First-principles data

crystal & space group & system & observed & method & mean atomic volume [Å³/atom] \\
\hline
intermetallic ScMnFeCo$_3$ & R3m & - & - & DFT-r2SCAN & 13 \\
ordered Ge$_{0.875}$Si$_{0.125}$ & Cm & - & - & DFT-PBEsol & 22 \\
Al2Ga2TeSe2S & Pm & - & - & HSE06+D3(BJ) & 24 \\
intermetallic CoPt$_7$ & Fm$\bar{3}$m & - & - & SOGGA & 14 \\
ordered Zr$_2$NTe$_{0.5}$Se$_{0.5}$ & P$\bar{6}$m2 & - & - & DFT-HSE06 & 17 \\
A15 V3Pd & Pm-3n & - & volume 13.96 Å³/atom (diffraction) & DFT-HSE06 & 13 \\
intermetallic Ti$_2$MoNi & P4/mmm & - & - & rev-vdW-DF2 & 15 \\
ordered Al$_2$Se$_{2.5}$S$_{0.5}$ & P1 & - & - & r²SCAN+rVV10 & 24 \\
ordered GaP$_{0.4}$As$_{0.4}$Sb$_{0.2}$ & R3m & - & - & DFT-HSE06 & 23 \\
ordered Cs$_{1.5}$Rb$_{0.5}$AuP & Pm & - & - & DFT-HSE06 & 35 \\
intermetallic Ta$_7$Mo & Cmmm & -1.6% biaxial strain in the (010) plane & - & DFT-r2SCAN & 17 \\
intermetallic HfCo$_2$Ag & P4/mmm & - & - & MS-B86bl & 14 \\